DFT results

[SevenNet-l3i5 (machine-learned potential)] Ge₅Si (P3m1): volume = 23 Å³ per atom
[PBE] YScO₃ (R3c): calculated smallest direct gap = 4.637 eV
[PET-OMat-S (machine-learned potential)] Pt₃NiGe₂Si₂ (Pm): volume = 15 Å³ per atom
[PBEsol] LaRu₃Si₂ (P6/mmm): lattice constant a = 5.626 Å, lattice constant c = 3.574 Å, density = 8.445 g/cm³, mean distance to the nearest neighbour = 2.554 Å [expt.: a = 5.676, c = 3.558 Å (powder XRD at room temperature)]
[MS2] GeTiO₃ (P4mm): volume = 12 Å³ per atom
[WC] SnWSe₄, nanosheet: work function = 5.2 eV
[PBE] MnRuPt3Ni3 (P4mm), +2% biaxial strain in the (001) plane: lattice constant a = 3.913 Å, lattice constant c = 7.165 Å, density = 13.89 g/cm³, mean distance to the nearest neighbour = 2.587 Å, shortest distance from Ru to its first shell of neighbours = 2.588 Å, longest distance from Ru to its first shell of neighbours = 2.809 Å
[LAK] MoMn (Pm-3m) (remark: doubtful: it includes the strain energy of another functional's geometry): energy relative to the Cmmm structure = 226.2 meV/atom
[r2SCAN+D4] ordered GaTe₀.₅Se₀.₅ (P-3m1), -2.4% [0001] uniaxial strain: calculated smallest direct gap = 0.783 eV [expt.: GaTe0.5Se0.5 (alloy, monoclinic, C2/m): band gap = 1.8 eV (nanostructure, photoluminescence)]
[LDA] NbP (I4₁md): formation energy = -1.1 eV per atom
[PBE0] GaVC2 (P63mc): calculated smallest direct gap = 2.139 eV
[CHGNet 0.3.0+D3(BJ) (machine-learned potential)] CdI2-type MgI2 (P-3m1), -1% biaxial strain in the (0001) plane: volume = 33 Å³ per atom [expt.: unstrained MgI2 (P-3m1): volume = 34.18 Å³/atom (150 K, diffraction)]